DFT results

| formula | space group | system | method | remark | result | observed |
|---|---|---|---|---|---|---|
| monoclinic In2Al2Se3S3 | C2, monoclinic | - | PET-MAD-S 1.6 (machine-learned potential) | - | transverse acoustic velocity vT in polycrystalline form 2.517 km/s; Debye characteristic temperature from elastic data 302.9 K | - |
| monoclinic HfTa2Nb2C5(010) surface | Cm, monoclinic | thickness t = 8.9 Å | DFT-PBE | doubtful | DOS within ~0.2 eV of EF 0.302 states/eV per atom | - |
| tetragonal Fe2TeO6 | P42/mnm, tetragonal | - | DFT-PBEsol | - | V/N 9.8 Å³/atom | volume = 10.69 Å³/atom (diffraction) |
| ZrTiO4 | P21 | - | DFT-r2SCAN | - | smallest interatomic separation 1.878 Å | - |